Calculated properties

Cu2InBTe3Se in P1 by r²SCAN+SOC (remark: doubtful: it includes the strain energy of another functional's geometry) → formation energy -0.14 eV/atom
CoPdO2 in R-3m, on the lattice of RhPdO2 by HISS+SOC → computed band gap 0.00 eV [experimental value: unstrained CoPdO2 (delafossite, R-3m): band gap 0 eV (metallic, no gap)]
Cs2KLaCl6 in Fm-3m by hybrid DFT (HSE06) (remark: doubtful: it includes the strain energy of another functional's geometry) → formation energy -2.31 eV/atom
In3PAs2 in Cmc21 by PET-OMat-S (machine-learned potential) → formation energy -0.23 eV/atom
MgLa2YN in P4/mmm by DFT (r2SCAN) → formation energy -0.35 eV/atom
SrCaAu2 in Amm2 by hybrid DFT (HSE06) → density of states within about 0.2 eV of the Fermi level 0.505 states/eV per atom, mean Fermi velocity 5.352 10⁵ m/s
V6PtNi in Pm-3 by DFT (LDA) → volume 12.6 Å³/atom
CsNa2LaI6 in R3 by DFT (r2SCAN) → lattice constant a 8.337 Å, lattice constant c 22.80 Å, density 3.918 g/cm³, mean distance to the nearest neighbour 3.256 Å, mean distance from Na to its 6 nearest neighbours 3.252 Å